First-principles data

Compound  Space group  Case  Functional  Remark  Result  measured
rhombohedral BiSbS3  R3m  -  GW (G₀W₀@PBE)  doubtful: differences from other cells or methods may come from unequal k-meshes, smearings or other settings  calculated minimum direct band gap 0.646 eV  -
Zn2TeSe  P-4m2  +0.5% biaxial strain in the (100) plane  PBE  without LO-TO splitting  highest Γ-point phonon frequency 180 1/cm  -
trigonal NbRuMo  P3m1  -  MACE-MPA-0 (machine-learned potential)  -  lowest q = 0 optical phonon frequency ν_opt (minus sign if imaginary) 93.09 1/cm  -
orthorhombic Pt2InBi  Pmn2_1  -  PBE  doubtful: it includes the strain energy of another functional's geometry  E_f -0.29 eV/atom  -
orthorhombic SnSiO4  Cmmm  ε_biax = +2% in the (001) plane  CHGNet 0.3.0 (machine-learned potential)  -  elastic strain energy 8.341 meV atom⁻¹; average in-plane stress (tensile positive) 6.085 GPa  -
fcc Ir  -  pressurized to 20 GPa  MS2  -  mean atomic volume 13.3 Å^3/atom  Ir (Fm-3m) at ambient pressure: volume = 14.15 Å³/atom (diffraction)
rhombohedral GaAl  R-3m  ε_biax = +3% in the (10-10) plane  r2SCAN+rVV10  -  DOS within ~0.2 eV of EF 0.387 states/eV per atom  -
tetragonal Pt3Fe  P4/mmm  -  PBE  -  DOS within ~0.4 eV of EF 0.954 states/eV per atom; maximum atom-resolved spin moment 3.344 μB  Pt3Fe (Cu3Au type, Pm-3m): ordered moment = 3.3 μB (for Fe, 0 K, saturation moment)
trigonal Cd2HgF6  P-3m1  ε_biax = +1.5% in the (0001) plane  r2SCAN  doubtful  direction-averaged hole mass mh (harmonic mean) 3.076 m_0  -
tetragonal ScZnInC2  P-4m2  -  PBE  -  E_f 0.49 eV/atom  -
trigonal InGa3TeSe3  P3m1  ε_biax = -0.8% in the (0001) plane  PBE+D3(BJ)  -  electron effective mass m* 0.09 m_0  -
MnFeCo3Ni3  P-4m2  +2.4% biaxial strain in the (001) plane  PET-OMat-S (machine-learned potential)  -  mean atomic volume 11.3 Å^3/atom  -
In3Cu5O4  Cm  at 7.5 GPa  r2SCAN  -  unit-cell parameter a 5.743 Å; lattice parameter b 5.968 Å; lattice constant c 10.18 Å; crystallographic density Dx 6.915 g/cm^3; average distance from each atom to its closest neighbor 1.895 Å; minimum first-shell distance around Cu 1.779 Å  -
hexagonal TaNb5C6  P-6  ε_biax = -1% in the (0001) plane  PBEsol  doubtful: the cells may differ in a second way, such as a distortion that only some of them made, so their differences needn't come from the stated change  DOS within ~0.4 eV of EF 0.556 states/eV per atom; elastic strain energy 3.174 meV atom⁻¹; average in-plane stress (tensile positive) -3.346 GPa  -
orthorhombic BaSrRu2O6  Imm2  uniaxial strain ε = +1.5% along [010]  PBEsol  -  mean atomic volume 12.4 Å^3/atom  -
trigonal Ni5Cu3In4  P3m1  -  SevenNet-0 (machine-learned potential)  without LO-TO splitting  highest Γ-point phonon frequency 188 1/cm  -
B2 FeAl  -  -  PBE  without LO-TO splitting  highest Γ-point phonon frequency 346 1/cm  -
rhombohedral Sn2GeSi7  R3m  -  SCAN  doubtful: the cell isn't fully relaxed  mean atomic volume 22.9 Å^3/atom  -
beta-GaSe  P6_3/mmc  -  LDA  -  mean atomic volume 23.6 Å^3/atom  volume = 24.13 Å³/atom (diffraction)
trigonal CuAgInSn  P3m1  -  PBEsol  -  mean atomic volume 20.7 Å^3/atom  -
tetragonal K2CuCl4  P4/mmm  -  WC  not the ground state; doubtful: it includes the strain energy of another functional's geometry  E_f -1.39 eV/atom  K2CuCl4 (phase not stated): formation enthalpy = -1104 kJ/mol, or -1.635 eV/atom (single crystal, 298.15 K)
beta-TaNO  P2_1/c  uniaxial strain ε = -2.4% along [001]  PBE  doubtful  direction-averaged hole mass mh (harmonic mean) 1.202 m_0  -
D022 Mn3Ga  I4/mmm  -  revTPSS  -  DOS within ~0.2 eV of EF 0.745 states/eV per atom; avg. Fermi velocity vF 3.105 10⁵ m/s; DOS spin polarization near EF -51.49 %; maximum atom-resolved spin moment 2.796 μB  ordered moment = 3.29 μB (D0_22, for Mn, 2b site, total magnitude, tilted 21 deg from c-axis, neutron diffraction)
orthorhombic Zn4SSeTe2  Amm2  -  PBEsol  -  direction-averaged hole mass mh (harmonic mean) 0.202 m_0  -